Au3 Ca5 in I4/mcm, #140 / r²SCAN+rVV10 / heat of formation -0.68 eV per atom
rubidium polyphosphate in Pna21, #33 / HSE06+D3 / heat of formation -2.41 eV per atom; vs experimental value: RbPO3 (P21/c): formation enthalpy -1237 kJ/mol (298.15 K, National Bureau of Standards evaluation of decomposition pressures)